Simulation summary

crystal & symmetry & case & functional & remark & result & measured \\
\hline
rhombohedral TiBaO3 & - & - & r2SCAN meta-GGA & - & energy difference ΔE with respect to the Pm-3m phase -8.88 meV per atom & - \\
W2SeTe3 & P3m1, No. 156 & -0.8% (0001) biaxial strain & HSE06@PBE & - & calculated electronic band gap 1.1 eV & - \\
Sn2Cd3Pt3 & Pmm2, No. 25 & - & DFT (PBE) & - & calculated electronic band gap 0.0 eV & - \\
parkerite-type Bi2Pd3Se2 & - & (100) biaxial strain, ε_∥ = +2%, ε_⊥ = 0 & DFT-LDA & - & calculated electronic band gap 0.0 eV & unstrained Bi2Pd3Se2 (C2/m): band gap = 0 eV (a metal, no gap) \\
SbGaAl2N4 & Pm, No. 6 & - & DFT (PBEsol) & - & average Sb-site bond length (4 nearest neighbors) 2.200 angstrom & - \\
Ga3PAsSb & Cm, No. 8 & - & DFT (PBEsol) & - & volume 24 Å3/atom & - \\
CoCl2 & P-3m1, No. 164 & - & HSEsol & - & total magnetic moment per atom 1.0 μ_B/atom & - \\
SnCd2MgO4 & Amm2, No. 38 & +2% strain along [010], no Poisson relaxation & r2SCAN+D3(BJ) & - & m_e* 0.41 mₑ & - \\
LaSiGeNbO8 & I-4m2, No. 119 & - & DFT-LDA & - & lattice parameter a 6.860 angstrom; length of lattice vector c 6.056 angstrom; theoretical density 5.367 g/cm³; average nearest-neighbour interatomic distance 1.773 angstrom & - \\
AlGaP2 & P3m1 & - & DFT (PBE) & - & compression modulus 80 GPa & - \\
vacancy-ordered double perovskite SnCs2Cl6 & - & - & rSCAN & - & calculated minimum direct energy gap 3.123 eV & band gap = 3.9 eV (vacancy-ordered double perovskite) \\
PtSnSe4 & - & 2D sheet, uniaxial ΔL/L_0 = +2.4% along the in-plane direction orthogonal to a shortest lattice vector & DFT-LDA & - & ionization potential 5.6 eV & - \\
NaH2PO3Te & Cm, No. 8 & - & DFT (PBEsol) & - & isotropic shear modulus μ (Hill approximation) 11.97 GPa; aggregate Young's modulus Y (VRH) 30.28 GPa; VRH Poisson's ratio 0.265; aggregate compressional wave velocity V_P 3.423 km/s; S-wave velocity of the polycrystalline material 1.934 km/s & - \\
Zn5Al3 & F222 & - & DFT-LDA & - & volume 14 Å3/atom & - \\
NiPt3Si4 & Pm & +2.4% biaxial strain in the (001) plane & DFT (PBE) & - & volume 15 Å3/atom & - \\
VSnS4 & P-3m1 & -2% uniaxial strain along [1-100] & PBE+D3(BJ) & - & volume 19 Å3/atom & - \\
Ni2PtPdO4 & C2/m, No. 12 & -2.4% (100) biaxial strain & DFT-LDA & - & density of states N(E) averaged over approximately E_F ± 0.2 eV 0.661 states/eV per atom; strain energy E_s 14.46 meV per atom; mean in-plane stress σ_∥ (positive = tensile) -9.554 GPa & - \\
In2Ga2Sr & Imm2, No. 44 & -2.4% (010) biaxial strain & PBE+D3(BJ) & - & density of states N(E) averaged over approximately E_F ± 0.2 eV 0.313 states/eV per atom & - \\
InSe & - & sheet & AM05 & - & ionization potential 5.9 eV & - \\
Ni4ZrSrP4 & C2/m, No. 12 & - & revPBE & doubtful: it includes the strain energy of another functional's geometry & ΔH_f -0.8 eV atom⁻¹ & - \\
MoW & Cmmm, No. 65 & - & DFT (PBE) & - & lowest q = 0 optical phonon frequency ν_opt (minus sign if imaginary) 138.6 1/cm & - \\
Ti5CN4 & C2/m & - & PET-OMat-S (machine-learned potential) & - & volume 10 Å3/atom & - \\
V2TiWSi4 & Pmm2, No. 25 & -2.25% (100) biaxial strain & PW91 & - & density of states N(E) averaged over approximately E_F ± 0.2 eV 0.496 states/eV per atom & - \\
GeSSe & Cc, No. 9 & - & PW91 & doubtful & m_e* 1.03 mₑ & - \\
Lu2MgS4 thiospinel & - & - & DFT (PBE) & doubtful: it includes the strain energy of another functional's geometry & ΔH_f -1.9 eV atom⁻¹ & - \\
AlGa2As3 & P3m1, No. 156 & - & HSE06@PBE & - & calculated electronic band gap 1.7 eV & - \\
Zn5Mg3O8 & Pm, No. 6 & - & PBEsol+D3 & doubtful: the differences between the cells may be largely numerical noise or rounding & hole conductivity effective mass (directional harmonic mean) 0.739 mₑ & - \\
K2SeBr6 & Fm-3m, No. 225 & - & DFT-LDA & - & volume 28 Å3/atom & volume = 30.91 Å³/atom (diffraction) \\
SbBa3 & Fm-3m, No. 225 & - & r2SCAN meta-GGA & - & calculated electronic band gap 0.0 eV & - \\
SnRu2Ba3O9 & Cmmm, No. 65 & - & DFT (PBE) & - & theoretical density 7.101 g/cm³; average nearest-neighbour interatomic distance 2.196 angstrom; lattice parameter a 5.783 angstrom; unit-cell parameter b 17.35 angstrom; length of lattice vector c 4.088 angstrom; average Ru-site bond length (6 nearest neighbors) 2.030 angstrom & - \\
Fe2CaS4 & I4_1/amd, No. 141 & under 9 GPa pressure & revPBE & - & total magnetic moment per atom 0.0 μ_B/atom & - \\
2H-SiC & P63mc & +2.4% biaxial strain in the (10-10) plane & PBE0@PBE & - & calculated electronic band gap 3.6 eV & unstrained SiC (2H, P63mc): band gap = 3.2 eV \\